| crystal | symmetry | case | functional | remark | result | expt. |
|---|---|---|---|---|---|---|
| Zn₃GaO₄ | I4̄2m, tetragonal | - | DFT-r2SCAN | - | calculated Eg 0.00 eV | - |
| ordered Mg₀.₅Hg₀.₅Te | P4̄m2, tetragonal | - | DD-r2SCANH with spin-orbit coupling | - | calculated Eg 1.37 eV | - |
| Hg₃In₄S | Cmmm, orthorhombic | (010) slab | r2SCAN+rVV10 | - | specific surface energy 0.49 J m⁻² | - |
| Nb8RhSi2Sb4 | I-42m | - | r2SCAN, for the best-conducting or the mean polarisation | above a zero of ε1 at 0.63 eV that is too damped to count | energy of the first plasmon for the polarisation of highest conductivity or averaged over polarisations 19.68 eV | - |
| Cs3Bi7Se12 | Cm | - | DFT-r2SCAN | - | κL along a at 300 K (BTE, r2SCAN) 0.44 W/mK; κph(300 K) parallel to b from the Peierls–Boltzmann equation at the r²SCAN level 0.90 W/mK; lattice thermal conductivity along [001] at 300 K obtained by solving the BTE with r2SCAN force constants 0.39 W/mK; Λ50 at 300 K (phonon BTE, r2SCAN) 17.4 nm; r2SCAN-BTE orientationally averaged lattice thermal conductivity at 300 K in the isotopically pure limit 0.61 W/mK; four-phonon contribution to the total scattering rate of heat-carrying phonons at 300 K (BTE, r2SCAN) 11.7 % | - |
| ZnCN2 | R-3m | - | DFT-HSE06 | - | calculated Eg 3.41 eV | ZnCN2 (I-42d): band gap = 4.32 eV (indirect gap) |
| Zr₃SnO₈ | P1, triclinic | - | DFT-HSE06 | - | calculated Eg 5.12 eV | - |
| Sr₃Ag₂O₅ | I4̄m2, tetragonal | temperature: 300 | Boltzmann equation in r2SCAN | - | mean relative phonon linewidth at 300 K (BTE, r2SCAN) 3.98 %; Wigner coherence term as a fraction of the total lattice thermal conductivity at 300 K (r2SCAN, Boltzmann transport) 12.23 % | - |
| In₅Bi₃ | I4/mcm, tetragonal | treated as non-magnetic | r2SCAN+rVV10 | - | V/N 28.2 Å³/atom | - |
| A15 Zr3Sn | Pm-3n | - | DFT-r2SCAN | - | V/N 22.4 Å³/atom | volume = 22.31 Å³/atom (diffraction) |
| NaSCN | Pnma, orthorhombic | - | HSEsol | - | calculated Eg^dir 5.35 eV; ρ_calc 1.80 g/cm3; decomposition energy ΔEd (compound minus competing phases) 115 meV/atom | density = 1.73 g/cm³ (rhombic, 293 K) |
| In₆MoO₁₂ | R3̄, rhombohedral | - | phonons at Γ and the response to a field (r2SCAN) | - | total (electronic + ionic) dielectric constant passed to AMSET 73.5; effective polar-optical-phonon (POP) energy 58 meV | - |
| Ti₃Si | P4₂/n, tetragonal | - | r2SCAN, for the best-conducting or the mean polarisation | above a zero of ε1 at 1.91 eV that is too damped to count | energy of the first plasmon for the polarisation of highest conductivity or averaged over polarisations 17.69 eV | - |
| MgAgGa | Immm, orthorhombic | - | DFT-r2SCAN | - | ρ_calc 6.19 g/cm3; decomposition energy ΔEd (compound minus competing phases) 32 meV/atom; crystal binding energy relative to isolated atoms 2.60 eV/atom; DOS at EF 0.25 per eV per atom | - |
| CrNiAs₂ | P3̄m1, trigonal | - | DFT-r2SCAN | - | magnetization M 0.00 μB/atom | - |
| KLiBaZnF6 | F-43m | - | DFT-r2SCAN | - | ΔHf -3.32 eV/atom | - |